DFT results

DFT (r2SCAN) predicts that RbNaLi2O2 (space group Pmn21) (remark: doubtful: it includes the strain energy of another functional's geometry) has an energy of mixing ΔE_mix (reference states: RbLiO and NaLiO, both in space group Pnma) of 62.05 meV/atom.
DFT (r2SCAN) gives K2CaC2O6 (space group R-3m) a length of lattice vector a of 5.401 angstrom and a c of 17.94 angstrom. In the lab, it shows a = 5.382, c = 18.156 Å (diffraction).
DFT (PBEsol) gives TaMoN(100) (space group P4/nmm) (t_film = 4.6 Å) a mean nearest-neighbour (NN) spacing of 2.042 angstrom, a geometric slab thickness excluding atomic radii of 3.062 angstrom and a minimum atomic pair distance r_min of 1.991 angstrom.
DFT (PBE) gives a fluorine atom occupying an oxygen lattice site (FO) (next to 3 Mg and 3 Zn) in Mg3ZnO4 (space group R-3m) (substituted fraction x = 1/16) (remark: doubtful) a total magnetic moment per cell of 0.124 μ_B and a largest local magnetic moment (spin contribution) of 0.010 μ_B.
RPBE gives HfTi2N3(001) (space group Immm) (t_film = 4.6 Å) (remark: doubtful: it includes the strain energy of another functional's geometry) a specific surface energy of 2.7 J/m².
r²SCAN+rVV10 predicts that a freestanding sheet of HfPtS4 (space group P2/m) (2L) (remark: doubtful: the cells may differ in a second way, such as a distortion that only some of them made, so their differences needn't come from the stated change) has a harmonic average of the effective mass of holes over crystal directions of 0.619 mₑ.
DFT (LDA) predicts that a gallium atom occupying a silicon lattice site (GaSi) in CrSiTe3 (space group R-3) (substituted fraction x = 1/6) (remark: doubtful: it includes the strain energy of another functional's geometry) has a substitution energy E_sub of 0.0 eV.
DFT (PBE) gives MnP-type ZrTe(100) (t_film = 3.7 Å) an E_vac − EF of 4.4 eV.
PBE+D3(BJ) gives a freestanding sheet of PtSeTe (space group P3m1) (1 ML) (remark: doubtful) an electron affinity χ of 4.6 eV.
MACE-MPA-0 (machine-learned potential) gives MgZn4S5 (space group I-4) a bulk modulus K of 68 GPa.
hybrid DFT (HSE06) gives a neutral antimony vacancy (VSb) (site 3 of 5) in InAl4Sb5 (space group P1) (supercell size: 30 atoms) (remark: doubtful: the step to a band edge, which was taken from another method's bands, may not hold here) a calculated HOMO-LUMO energy gap ΔEHL of 0.000 eV.
PBE0@PBE gives a neutral oxygen vacancy (VO) (site 1 of 8) in Mg2GaAl3O8 (space group Cm) (supercell size: 28 atoms) a calculated HOMO-LUMO energy gap ΔEHL of 2.846 eV.
DFT (PBE) predicts that neutral interstitial hydrogen (H_i) in Hf3ZrS8 (space group P-3m1) (supercell size: 36 atoms) (remark: doubtful) has a total magnetic moment per cell of 0.000 μ_B and a largest local magnetic moment (spin contribution) of 0.000 μ_B.
PBE+D3(BJ) gives a sheet of Bi3SbTe6 (space group Cm) (1 layer) an electron affinity χ of 4.3 eV.
DFT (PBEsol) gives an aluminum atom occupying a zinc lattice site (AlZn) in BaZnAsF (space group P4/nmm) (with 25% aluminum) a calculated HOMO-LUMO energy gap ΔEHL of 0.000 eV.
PBE+D3(BJ) predicts that Se (space group C2) has a bulk modulus K of 28 GPa. In experiments on Se (phase not stated), the bulk modulus is 9.1 GPa (298 K, isothermal).
DFT (PBEsol) gives the (0001) surface of 4H-Au (space group P63/mmc) (12.0 Å film) a N(E) within ~0.2 eV of EF of 0.319 states/eV per atom.
GW (G0W0@PBE) predicts that In3Al2BN6 (space group P31m) has a calculated band gap of 1.4 eV.
DFT (PBEsol) predicts that a silver atom occupying a lithium lattice site (AgLi) (13-fold site) in Li2Si (space group R-3m) (with 6.25% silver) has a N(E) within ~0.4 eV of EF of 0.194 states/eV per atom.
DFT (r2SCAN) gives PdPt3S4 (space group Fmmm) a length of lattice vector a of 6.991 angstrom, a cell parameter along the b axis of 6.991 angstrom and a c of 12.26 angstrom.
r²SCAN+rVV10 gives Ru(111) (space group Fm-3m) (t_film = 10.9 Å) an E_vac − EF of 5.1 eV. Experiment gives Ru (hcp, P63/mmc) a work function of 4.71 eV (298 K).
DFT (PBE) gives InNbSi2(11-20) (space group R3m) (t_film = 6.9 Å) (remark: doubtful: it includes the strain energy of another functional's geometry) a specific surface energy of 0.9 J/m².
DFT (LDA) predicts that In5GaP6 (space group Pm) has a calculated largest energy gap near the Fermi level of 0.595 eV and a calculated HOMO-LUMO energy gap ΔEHL of 0.595 eV.
DFT (PBEsol) gives ScBi2FeO6 (space group R3) a largest local magnetic moment (spin contribution) of 3.938 μ_B.